{"compound": "Mn7Al2O6", "space_group": "#12", "method": "r2SCAN+rVV10", "remark": "doubtful: it includes the strain energy of another functional's geometry", "formation energy [eV per atom]": -1.44}
{"compound": "Zr4Ru", "space_group": "#166", "method": "LDA", "remark": "doubtful: it includes the strain energy of another functional's geometry", "formation energy [eV per atom]": -0.23}
{"compound": "TiCo4Ge6", "space_group": "I-42m", "method": "r²SCAN", "formation energy [eV per atom]": -0.15}
{"compound": "Au3Cu2", "space_group": "#166", "method": "r²SCAN", "formation energy [eV per atom]": 0.01}
{"compound": "MoIrCu4", "space_group": "#216", "method": "PBEsol", "formation energy [eV per atom]": 0.11}
{"compound": "AuNi2Sn3", "space_group": "P63/mmc", "method": "SevenNet-0 (machine-learned potential)", "formation energy [eV per atom]": -0.27}
{"compound": "LaFBr2", "space_group": "R3m", "method": "SevenNet-0+D3(BJ) (machine-learned potential)", "formation energy [eV per atom]": -2.94}
{"compound": "K2AgAuSe2", "space_group": "#12", "method": "r²SCAN", "formation energy [eV per atom]": -0.83}
{"compound": "Nb6Mg3Ag", "space_group": "Amm2", "method": "LDA", "remark": "doubtful: it includes the strain energy of another functional's geometry", "formation energy [eV per atom]": 0.14}
{"compound": "Sc2IrCo", "space_group": "#141", "method": "optPBE-vdW", "remark": "doubtful: it includes the strain energy of another functional's geometry", "formation energy [eV per atom]": -0.75}
{"compound": "Pd3Ag2Bi", "space_group": "Cmmm", "method": "PET-OMat-S (machine-learned potential)", "formation energy [eV per atom]": -0.15}
{"compound": "L12 Cu3Au", "method": "LDA", "formation energy [eV per atom]": -0.02, "experiment": "formation enthalpy -28.45 kJ/mol (quoted from Orr)"}
{"compound": "RuIrCo", "space_group": "#25", "method": "PET-OMat-S (machine-learned potential)", "formation energy [eV per atom]": 0.07}
{"compound": "V3Nb5", "space_group": "#123", "method": "PET-OMat-S (machine-learned potential)", "formation energy [eV per atom]": 0.06}
{"compound": "Mo3Ag4Cu", "space_group": "#10", "method": "MS1", "remark": "doubtful: it includes the strain energy of another functional's geometry", "formation energy [eV per atom]": 0.50}
{"compound": "AgAlO2 (silver aluminum oxide)", "space_group": "#33", "method": "TM", "remark": "doubtful: it includes the strain energy of another functional's geometry", "formation energy [eV per atom]": -1.92}